1. ordered Cd0.5Zn0.5P2 [C2, monoclinic]: HSEsol, of the electrons alone, at long wavelengths optical birefringence 0.098, n 2.870
2. AgCl [P63/mmc]: r²SCAN, of the electrons alone, at long wavelengths optical birefringence 0.043, n 1.931; vs experiment: AgCl (Fm-3m): refractive index = 2.0965 (at 500 nm, 297.05 K)
3. ZnAlON [Pca21, orthorhombic]: r²SCANh, of the electrons alone, at long wavelengths optical birefringence 0.018, n 1.983
4. K2HfO3 [Pmc21, orthorhombic]: r²SCAN0, of the electrons alone, at long wavelengths optical birefringence 0.047, n 1.591
5. La2ScAlO6 [R-3, rhombohedral]: r²SCAN, of the electrons alone, at long wavelengths optical birefringence 0.061, n 2.138
6. GaAlTiO5 [Amm2, orthorhombic]: r²SCAN, of the electrons alone, at long wavelengths optical birefringence 0.092, n 2.029
7. ordered Zr0.75Ti0.25O2 [I-42m, tetragonal]: r²SCAN, of the electrons alone, at long wavelengths optical birefringence 0.141, n 2.292
8. calcium metaborate [P6/mcc, hexagonal]: r²SCAN, of the electrons alone, at long wavelengths optical birefringence 0.005, n 1.284
9. ilmenite AgSbO3 [R-3]: r²SCAN, of the electrons alone, at long wavelengths optical birefringence 0.045, n 2.108
10. CdInGaGeN4 [Pc]: r²SCANh, of the electrons alone, at long wavelengths optical birefringence 0.038, n 2.421
11. BeCN2 [I-42d, tetragonal]: r²SCANh, of the electrons alone, at long wavelengths optical birefringence 0.478, n 1.856
12. MnV5O12 [C2/m, monoclinic]: PBEsol+U, of the electrons alone, at long wavelengths optical birefringence 1.846, n 3.692
13. ordered Mg0.5Zn0.5In2GeN4 [P-4, tetragonal]: r²SCANh, of the electrons alone, at long wavelengths optical birefringence 0.034, n 2.451
14. Cd2Sn2GeTe3SeS [P3m1, trigonal]: r²SCANh, of the electrons alone, at long wavelengths optical birefringence 0.637, n 3.748
15. CaCrP2O7 [P-1, triclinic]: PBEsol+U, of the electrons alone, at long wavelengths optical birefringence 0.051, n 1.776
16. GeSi2O6 [P43212, tetragonal]: r²SCAN, of the electrons alone, at long wavelengths optical birefringence 0.007, n 1.541
17. Ca3Ti2O7 [Pbcn]: r²SCAN, of the electrons alone, at long wavelengths optical birefringence 0.037, n 2.188; vs experiment: Ca3Ti2O7 (Cmc21): refractive index = 2.16 (at 589 nm, least principal value)
18. high-temperature barium metasilicate: r²SCAN0, of the electrons alone, at long wavelengths optical birefringence 0.004, n 1.638; vs experiment: refractive index = 1.67
19. Pb2TiGeO6 [Fm-3m, cubic]: HSE06, of the electrons alone, at long wavelengths optical birefringence 0.000, n 2.468
20. La4MgAl2SiO12 [R-3, rhombohedral]: r²SCAN, of the electrons alone, at long wavelengths optical birefringence 0.019, n 2.096
21. Cs2HfWB2O9 [P212121, orthorhombic]: r²SCAN, of the electrons alone, at long wavelengths optical birefringence 0.014, n 1.658
22. scandia [Amm2, orthorhombic]: r²SCAN, of the electrons alone, at long wavelengths optical birefringence 0.048, n 1.955; vs experiment: Sc2O3 (Ia-3): refractive index = 1.9943 (single crystal, at 589.3 nm, small-prism refractometry)
23. PKU-5 (Al4B6O15): r²SCAN, of the electrons alone, at long wavelengths optical birefringence 0.060, n 1.608
24. NaBeB3O6 [Pna21, orthorhombic]: r²SCAN, of the electrons alone, at long wavelengths optical birefringence 0.059, n 1.526